Simulation summary

## TiICl2 in C2/m
r2SCAN+U+rVV10 results
volume per atom: 28.5 Å³ per atom

## CuScS2 in R-3m
r2SCAN+rVV10 results
volume per atom: 16.8 Å³ per atom
lab value: CuScS2 (P3m1): volume 18.40 Å³/atom (diffraction)

## PdMnRb₂F₆ in P4/mmm
r2SCAN+U results
volume per atom: 15.6 Å³ per atom

## S₂Cl₄O₃ in P-3
r2SCAN+D4 results
volume per atom: 24.5 Å³ per atom